DFT results

At the DFT-PBE level, orthorhombic barium zirconium titanium oxide Ba2ZrTiO6 in Pmm2 (with the lattice vectors of Pb2ZrTiO6) shows a calculated bandgap energy of 2.5 eV. Measurements on unstrained Ba2ZrTiO6 (alloy, Pm-3m) find a band gap of 3.3 eV (diffuse reflectance).
According to SevenNet-0 (machine-learned potential), Cd2VAsO7 in C2/m (C2/m order with 0% unlike pairs) has a volume of 15 Å³ per atom.
According to DFT (LDA), tetragonal Ti2TaMoAl12 intermetallic in P4/mmm (+4.5% shear, axes [110] and [001]) has a density of states N(E) averaged over approximately EF ± 0.4 eV of 0.358 states/eV per atom.
According to DFT-HSE06, tetragonal Ge9Si in I-4m2 (+1.2% isotropic strain within the (001) plane) has a calculated bandgap energy of 0.7 eV.
At the DFT-PBE level, zinc-blende BP in F-43m shows a bulk modulus of 162 GPa. As measured, it has a bulk modulus of 173 GPa (zinc blende, elastic measurements).
According to DFT-HSE06, a two-dimensional structure of As3In2GaSe6Te3 (remark: doubtful) has an ionisation energy of 5.1 eV.
At the DFT (LDA) level, monoclinic silver zinc gallium oxide AgZn2GaO4 in P2/m shows a CBM effective mass of 0.42 m_e.
At the DFT-PBEsol level, hexagonal strontium tin selenide SrSnSe3 in P6_3/mmc (remark: without LO-TO splitting) shows a highest Γ-point phonon frequency of 212 cm-1.